{"compound": "wurtzite MgSe", "space_group": "P63mc", "experiment": "MgSe (zincblende, F-43m): band gap = 4.0 eV", "method": "RS-DDH", "calculated bandgap energy [eV]": 4.23}
{"compound": "cubic Ni₄N", "system": "biaxially strained by +2.4% in the (001) plane, cell otherwise fixed", "method": "HSE", "lowest q = 0 optical phonon frequency ν_opt (minus sign if imaginary) [cm^-1]": 129.1}
{"compound": "CdThNAs", "space_group": "R3̄m", "method": "r²SCAN", "average volume per atom [Å3/atom]": 21.0}
{"compound": "ilmenite-type NiMnO₃", "system": "under biaxial strain of -2% in the (0001) plane", "method": "PET-OMat-S (machine-learned potential)", "lowest q = 0 optical phonon frequency ν_opt (minus sign if imaginary) [cm^-1]": 187.3}
{"compound": "Ba₂CN₂O", "space_group": "R3̄m", "method": "WC", "remark": "doubtful: it includes the strain energy of another functional's geometry", "ΔHf [eV/atom]": -1.38}
{"compound": "Ta₃S₂", "space_group": "I4/mmm", "method": "r2SCAN+rVV10", "a [angstrom]": 3.310, "lattice constant c [angstrom]": 15.79, "ρ [g/cc]": 11.65, "mean nearest-neighbor separation [angstrom]": 2.576}
{"compound": "γ-TeO₂", "experiment": "TeO2 (alpha-TeO2 (paratellurite), P41212): smallest direct gap = 3.79 eV (powder, diffuse reflectance spectroscopy)", "method": "TPSS", "calculated direct gap Eg,dir [eV]": 3.352}
{"compound": "Ti2MoNi", "space_group": "Fm-3m", "method": "optB88-vdW+SOC", "near-Fermi-level density of states (DOS, window half-width ≈ 0.2 eV) [states/eV per atom]": 0.566}